{"compound": "Mo2SSe3", "space_group": "P21/m, monoclinic", "method": "SevenNet-l3i5+D3(BJ) (machine-learned potential)", "cell volume per atom [Å3/atom]": 19.4}
{"compound": "PtNiSi2", "space_group": "Pm", "method": "RPBE", "cell volume per atom [Å3/atom]": 14.1}
{"compound": "Cs2SnI6", "space_group": "Fm-3m", "method": "DFT (LDA)", "cell volume per atom [Å3/atom]": 40.7, "lab value": "volume = 43.67 Å³/atom (293 K, diffraction)"}
{"compound": "WMoN", "space_group": "R3m", "method": "DFT-PBEsol", "cell volume per atom [Å3/atom]": 11.8}
{"compound": "TiZrHf6C2N6", "space_group": "Pm, monoclinic", "method": "DFT-PBE", "cell volume per atom [Å3/atom]": 11.8}
{"compound": "HgRu2Si", "space_group": "P4/mmm, tetragonal", "method": "PET-OMat-S (machine-learned potential)", "cell volume per atom [Å3/atom]": 15.1}
{"compound": "zirconium titanate", "space_group": "P2/c, monoclinic", "method": "DFT-PBE", "cell volume per atom [Å3/atom]": 13.1}
{"compound": "silica", "space_group": "Pna21, orthorhombic", "method": "MACE-MPA-0 (machine-learned potential)", "cell volume per atom [Å3/atom]": 15.7, "lab value": "SiO2 (P3221): volume = 12.56 Å³/atom (298 K, diffraction)"}
{"compound": "1T-SnSe2", "space_group": "P-3m1", "method": "SevenNet-l3i5+D3(BJ) (machine-learned potential)", "cell volume per atom [Å3/atom]": 26.2, "lab value": "volume = 25.64 Å³/atom (diffraction)"}
{"compound": "NaLiSe", "space_group": "F-43m", "method": "PBE+D3", "cell volume per atom [Å3/atom]": 21.9}
{"compound": "Y2CaSe4", "space_group": "P2/m, monoclinic", "method": "DFT-PBEsol", "cell volume per atom [Å3/atom]": 27.4}
{"compound": "honeycomb sodium iridate", "method": "DFT-PBE", "cell volume per atom [Å3/atom]": 11.7}
{"compound": "Al3Ga2InP6", "space_group": "Cm, monoclinic", "method": "SCAN", "cell volume per atom [Å3/atom]": 21.2}
{"compound": "Cd3Zn2MgO6", "space_group": "C2, monoclinic", "method": "DFT-PBEsol", "cell volume per atom [Å3/atom]": 13.9}
{"compound": "Ga2InSc3N6", "space_group": "Cm, monoclinic", "method": "DFT-PBEsol", "cell volume per atom [Å3/atom]": 10.8}
{"compound": "Fe2Mn", "space_group": "P-3m1, trigonal", "method": "SevenNet-l3i5 (machine-learned potential)", "cell volume per atom [Å3/atom]": 11.2}
{"compound": "BiCdS2Br", "space_group": "C2/m, monoclinic", "method": "DFT-PBEsol", "cell volume per atom [Å3/atom]": 24.3, "lab value": "volume = 24.94 Å³/atom (293 K, diffraction)"}
{"compound": "PtPdSe2S2", "space_group": "P-1, triclinic", "method": "MACE-MPA-0 (machine-learned potential)", "remark": "doubtful: it relaxed to a cell whose proportions differ from the given one's by over 8%", "cell volume per atom [Å3/atom]": 24.7}
{"compound": "GeCSi4", "space_group": "C2221, orthorhombic", "method": "DFT (LDA)", "cell volume per atom [Å3/atom]": 16.1}
{"compound": "Ca3P2O8", "space_group": "R-3m", "method": "PBEsol+D3(BJ)", "cell volume per atom [Å3/atom]": 11.0, "lab value": "volume = 11.42 Å³/atom (diffraction)"}
{"compound": "tin dioxide", "space_group": "P3221, trigonal", "method": "DFT-PBE", "cell volume per atom [Å3/atom]": 18.5, "lab value": "SnO2 (P42/mnm): volume = 11.91 Å³/atom (diffraction)"}
{"compound": "SiGeC4N8", "space_group": "P-43m", "method": "DFT-PBE", "cell volume per atom [Å3/atom]": 22.4}
{"compound": "WCrN2", "space_group": "Pmm2, orthorhombic", "method": "DFT-PBE", "remark": "doubtful", "cell volume per atom [Å3/atom]": 9.3}
{"compound": "Sn2TiSSe5", "space_group": "Cm, monoclinic", "method": "PBE+D3(BJ)", "cell volume per atom [Å3/atom]": 23.6}